DFT results

Formula	Space group	experiment	Method	Remark	Net magnetic moment [μB/atom]
NaTaW2N4	P63/mmc	-	r2SCAN+rVV10	-	0.0
Ag(S8)2(AsF6)	C2/c, No. 15	-	r2SCAN+rVV10	-	0.0
K2Mo9N12	P-31m, No. 162	-	r2SCAN meta-GGA	-	0.0
Pd2MnSn	Fm-3m	saturation moment per atom = 1.058 μB (saturation magnetisation)	r2SCAN meta-GGA	-	1.1
La3O3(O2)2	Cm	-	r2SCAN meta-GGA	the magnetic order is undecided	0.1
Na2NbI6	R-3	-	r2SCAN+rVV10	the magnetic order is undecided	0.1
SrLa2O4	Pnma, No. 62	-	r2SCAN meta-GGA	-	0.0
RaCd30S31	R-3, No. 148	-	r2SCAN meta-GGA	-	0.0
BaSrRu4As4	P4/mmm, No. 123	-	r2SCAN meta-GGA	-	0.0
K4Ag(CN2)2Br	Immm, No. 71	-	r2SCAN+rVV10	-	0.0
Fe2GeSi	P4/mmm	FeSi0.5Ge0.5 (alloy, cubic FeSi type, P213): saturation moment per atom = 0.1 μB (polycrystal, 5 K, spontaneous moment, SQUID magnetometry)	r2SCAN meta-GGA	-	0.0
MnFeAl4	P4/mmm, No. 123	-	r2SCAN meta-GGA	-	0.0